DFT results

| Crystal | Symmetry | Case | Functional | Remark | Result | experiment |
|---|---|---|---|---|---|---|
| hexagonal TaNiAs | P-62m, no. 189 | - | r²SCAN | - | density of states within about 0.2 eV of the Fermi level 0.503 states/eV per atom | - |
| cubic ZnZrIrNi | F-43m, no. 216 | on the lattice of MgZrIrNi | BLYP+SOC | - | computed band gap 0.00 eV | - |
| rhombohedral CdZn3O4 | R-3m, no. 166 | - | HSE | - | computed smallest direct gap 2.040 eV; hole mass (harmonic mean over directions) 0.729 m_e | CdZn3O4 (alloy, P63mc): band gap = 2.46 eV (film, near-band-edge luminescence) |
| cubic gallium arsenate | F-43m, no. 216 | - | r²SCAN | - | lowest optical phonon at the zone centre (negative if imaginary) -145.8 cm⁻¹; mean electronic relative permittivity 2.217; long-wavelength refractive index (mean over directions) 1.489; birefringence (extraordinary less ordinary index) 0.000 | - |
| tetragonal HfZrIn | I4mm, no. 107 | - | GGA-PBEsol | - | resistivity times mean free path, ρλ (mean over directions) 9.834 10⁻¹⁶ Ω m²; resistivity times mean free path, ρλ (in the basal plane) 8.222 10⁻¹⁶ Ω m²; resistivity times mean free path, ρλ (along c) 16.18 10⁻¹⁶ Ω m²; Poisson's ratio (Hill average) 0.315; longitudinal speed of sound in a polycrystal 4.027 km/s; transverse speed of sound in a polycrystal 2.093 km/s | - |
| Ga2S2Te | I41md | +1.5% biaxial strain in the (110) plane, other dimensions held | MACE-MPA-0 (machine-learned potential) | - | energy relative to the unstrained cell 2.422 meV/atom; mean in-plane stress, positive in tension 0.916 GPa | - |
| hexagonal BaRh | P6_3/mmc, no. 194 | - | HSE03 | - | volume 30.1 Å³ per atom | - |
| half-Heusler LuNiSb | F-43m | at 12 GPa | mBJ | - | computed band gap 0.24 eV | - |
| tetragonal ZnPbP2 | I-42d, no. 122 | - | HSE | - | computed band gap 0.57 eV | - |
| orthorhombic Mg2PtO4 | Pbam, no. 55 | - | TASK | doubtful | hole mass (harmonic mean over directions) 2.563 m_e | - |
| orthorhombic In2Al3As3P2 | Imm2, no. 44 | - | GGA-PBEsol | doubtful | mean electronic relative permittivity 10.38; long-wavelength refractive index (mean over directions) 3.221 | - |
| orthorhombic BaSrNi4 | Immm, no. 71 | - | HSE | - | lowest optical phonon at the zone centre (negative if imaginary) 73.37 cm⁻¹ | - |